## InAl3AsBi3 (R3m, no. 160), on the lattice of InAl3AsSb3
HSE12 results
computed band-gap energy: 0.0 eV

## AuAlSnS4 (I-4, no. 82)
r²SCAN+SOC results
cell volume per atom: 24 Å^3/atom

## monoclinic AlNbO4 (C2/m)
PET-OMat-S+D3(BJ) (machine-learned potential) results
lattice thermal conductivity at room temperature, averaged over x, y and z: 14.32 W/(m K)
mean phonon thermal conductivity κ_ph at room temperature, excluding phonon-isotope scattering: 14.33 W/(m K)
expt.: thermal conductivity 2 W/(m K) (polycrystal, 90.6% dense, 298 K, laser flash with DSC heat capacity)

## In2SnO5 (Cmcm, no. 63)
GGA-PBEsol results
hole effective mass (harmonic mean over directions): 1.133 m_e
Hill shear modulus: 50.50 GPa
Hill-averaged Young's modulus: 136.2 GPa
ν_H: 0.349
aggregate compressional wave velocity V_P: 5.897 km s⁻¹

## CaZrSb2 (R3m, no. 160)
HSE results
formation energy: -0.9 eV per atom

## FrCdI2Cl (P4/mmm, no. 123)
GGA-PBEsol results
bulk modulus: 27 GPa

## BaSe2 (I4/mcm, no. 140)
HSE results
computed band-gap energy: 1.7 eV

## Ta2NbAsP2 (Amm2), -3% uniaxial strain along [001]
rev-vdW-DF2 results
cell volume per atom: 16 Å^3/atom

## NbMo4Pt2Al (P-4m2, no. 115)
HSE results
cell volume per atom: 15 Å^3/atom

## YVO4 (P4/nbm, no. 125)
DFT-LDA results
structural energy difference relative to the I41/amd form: 60.29 meV/atom

## Nb2W3Mo4 (P-3m1, no. 164), -0.5% biaxial strain in the (0001) plane
PET-MAD-S 1.6 (machine-learned potential) results
strain-induced change in total energy: 0.827 meV/atom
half-trace of the in-plane stress tensor (compression negative): -1.630 GPa

## Mg6SnS8 (Fm-3m)
GGA-PBEsol results
elastic constant C44: 45.99 GPa
ν_H: 0.218
aggregate compressional wave velocity V_P: 6.391 km s⁻¹
transverse sound velocity v_t of the polycrystalline aggregate: 3.838 km s⁻¹
θ_D from the mean sound velocity: 476.2 K

## LiBO2 (I-42d)
r²SCAN results
cell volume per atom: 7 Å^3/atom
expt.: LiBO2 (P21/c): volume 9.26 Å³/atom (diffraction)

## RbHSe (P21/m, no. 11)
HSE results
computed lowest direct band-gap energy E_dir: 3.636 eV

## ordered Hf0.5Zr0.5ScGa2Sb2 (I4mm, no. 107)
r²SCAN results
formation energy: -0.5 eV per atom

## double perovskite Ba2InTaO6
SCAN+rVV10 results
cell volume per atom: 14 Å^3/atom